Computed values

With HSE06@PBE, we obtain for the (11-20) surface of trigonal HfSiC2 (P3m1) (8.4 Å thin film) a calculated direct gap Eg,dir of 2.092 eV.
With HSE06, we obtain for the (1 0 0) surface of tetragonal In2CuPS2 (I-4m2) (4.0 Å thin film) a calculated direct gap Eg,dir of 1.888 eV.
With HSE06, we obtain for the (11-20) surface of trigonal ZnHgMgTe3 (P3m1) (6.7 Å thin film) a calculated direct gap Eg,dir of 2.286 eV.
Calculations on the (010) surface of Os2P2NCl (Pc) (5.6 Å film) with LDA (remark: doubtful: the gap is so narrow that the bands may be crossed or inverted) yield a calculated direct gap Eg,dir of 0.528 eV.
Calculations on the (1 0 0) surface of tetragonal ZnBaPF (P4/nmm) (8.3 Å thin film) with LDA (VWN) yield a calculated direct gap Eg,dir of 1.062 eV.
Calculations on the (0 0 1) surface of alpha-cristobalite silicon(IV) oxide (P4_32_12) (8.8 Å thin film) with PBE+rVV10L yield a calculated direct gap Eg,dir of 3.560 eV. In experiments on bulk SiO2 (P42/mnm), the optical gap is 8.75 eV (single crystal, 290 K, optical absorption threshold).
With PBEsol, we obtain for the (0 1 0) surface of monoclinic ordered In0.4Ga0.6As0.8Sb0.2 (Cm) (4.2 Å thin film) a calculated direct gap Eg,dir of 1.591 eV.
Calculations on monoclinic ZnSnO3 (zinc tin trioxide) (C2/m) with PBE+D3(BJ) yield a calculated direct gap Eg,dir of 0.730 eV. Experimentally, ZnSnO3 (R-3) has an optical gap of 3.7 eV (at an unstated temperature, by optical absorption).
Calculations on the (0001) surface of alpha-Ga2O3 (R-3c) (6.7 Å film) with HSE06@PBE yield a calculated direct gap Eg,dir of 4.943 eV. As measured, bulk Ga2O3 (corundum, R-3c) has a smallest direct gap of 5.32 eV.
Calculations on a two-dimensional (2D) nanosheet of monoclinic ordered Mg0.5Zn0.5Cl2 (P2/m) (thickness of 2 layers) with HSE06@PBE yield a calculated direct gap Eg,dir of 6.051 eV.
With LDA, we obtain for trigonal WSeTe (P-3m1) a calculated direct gap Eg,dir of 1.408 eV.
Calculations on a two-dimensional (2D) nanosheet of tetradymite-type Bi2Se2Te (1 monolayer) with LDA yield a calculated direct gap Eg,dir of 1.164 eV. When bulk Bi2Se2Te (alloy, R-3m) is measured, the band gap is 0.25 eV (ARPES at 10-80 K).
Calculations on the (11-20) surface of ScZnAlO4 (R3m) (4.8 Å film) with PBE yield a calculated direct gap Eg,dir of 3.087 eV.
With HSE06@PBE, we obtain for the (1 1 0) surface of zinc-blende ZnS (F-43m) (7.6 Å thin film) a calculated direct gap Eg,dir of 3.679 eV. As measured, bulk ZnS (sphalerite, F-43m) has a band gap of 3.6 eV (at Γ).
Calculations on the (1 1 0) surface of zinc-blende cadmium(II) selenide (10.8 Å thin film) with LDA yield a calculated direct gap Eg,dir of 1.307 eV. When bulk CdSe (zincblende, F-43m) is measured, the band gap is 1.7 eV (300 K).
Calculations on a two-dimensional (2D) nanosheet of hexagonal gallium monosulfide (thickness of 4 layers) with optB88-vdW yield a calculated direct gap Eg,dir of 1.844 eV. In experiments on bulk GaS (P63/mmc), the smallest direct gap is 2.8 eV (298 K, approximate one-photon absorption edge).
Calculations on tetragonal TiSnO4 (I4_1md) with HSE06 yield a calculated direct gap Eg,dir of 3.265 eV.
Calculations on hexagonal HCdOCl (P6_3mc) with r2SCAN+rVV10 yield a calculated direct gap Eg,dir of 3.055 eV.
Calculations on the (1 1 0) surface of zinc-blende gallium mononitride (F-43m) (6.4 Å thin film) with PBE0@PBE yield a calculated direct gap Eg,dir of 3.575 eV. Experiment gives bulk GaN (cubic, F-43m) a band gap of 3.3 eV.
Calculations on the (010) surface of MgCdZn2Te4 (Cm) (8.8 Å film) with LAK yield a calculated direct gap Eg,dir of 2.453 eV.
With r2SCAN, we obtain for the (11-20) surface of trigonal AlBN2 (P3m1) (7.1 Å thin film) a calculated direct gap Eg,dir of 2.639 eV.
Calculations on the (001) surface of ZnWO4 (P2/c) (7.5 Å film) with PBEsol yield a calculated direct gap Eg,dir of 2.769 eV.
Calculations on a thin film exposing the (110) face of GaSb (gallium(III) antimonide) (≈9-Å-thick layer) with HSE06@PBE yield a calculated direct gap Eg,dir of 1.599 eV.
With PBEsol, we obtain for the (0 0 1) surface of B1 lead monoselenide (18.3 Å thin film) a calculated direct gap Eg,dir of 0.673 eV. Experimentally, bulk PbSe (rocksalt, Fm-3m) has a smallest direct gap of 0.29 eV (300 K, direct).